According to HSE06, tetragonal GaNiRuMn [I$\bar{4}$m2, tetragonal] has a magnetization M of 1.11 μB per atom. At the rMS-RPBEl level, Sc2AgGa [Fm-3m] shows a heat of formation of -0.52 eV/atom. At the TPSS level, Ti6Nb2PdPt3 [I4mm] shows a D(E) averaged from about 0.4 eV below to about 0.4 eV above E$_{F}$ of 1.175 states/eV per atom. According to HSEsol, orthorhombic Cs$_{3}$FrCl$_{4}$ [Cmmm, orthorhombic] has a calculated band gap of 5.89 eV. When unstrained Cu2ZnSiS4 (Pmn21) is measured, the volume is 18.26 Å³/atom (296 K, diffraction). According to PET-MAD-S 1.6+D3(BJ) (machine-learned potential), wurtz-kesterite copper zinc silicon sulfide ((001) in-plane biaxial strain of +0.75%) has a V/N of 17.8 Å³/atom. According to PBEsol, rhombohedral Cu$_{3}$Te$_{2}$ [R32, rhombohedral] (remark: without LO-TO splitting) has an ω$_{max}$(Γ) of 217 cm^-1. According to r2SCAN, rhombohedral Cs2K2ZnP2 [R-3m] ((11-20) biaxial strain, ε = -0.75%) (remark: without LO-TO splitting) has an ω$_{max}$(Γ) of 418 cm^-1. At the r2SCAN level, cubic AlCuRu$_{2}$ [Fm$\bar{3}$m, cubic] shows a heat of formation of -0.10 eV/atom. At the HSE06 level, tetragonal NiPd$_{2}$Sc$_{3}$ [P4/mmm, tetragonal] (uniaxially strained by -1% along [110]) shows a D(E) averaged from about 0.2 eV below to about 0.2 eV above E$_{F}$ of 0.488 states/eV per atom, a strain energy of 0.616 meV atom⁻¹ and a uniaxial tensile stress (negative in compression) of -1.289 GPa. According to r2SCAN, hexagonal Sn$_{2}$Al$_{3}$RuY$_{3}$ [P$\bar{6}$2m, hexagonal] has a calculated band gap of 0.00 eV. At the HSE06 level, VPdAl2 [P4/mmm] shows a softest optical mode frequency at q = 0 (negative if unstable) of 159.6 cm^-1. At the r2SCAN+SOC level, Hg5AuCu2 [I4/mmm] (remark: doubtful: the cell and its end members may not have kept one structure) shows a ΔE$_{mix}$ vs. Pm$\bar{3}$m Au$_{3}$Cu and Pm$\bar{3}$m Hg$_{3}$Cu of 6.844 meV atom⁻¹.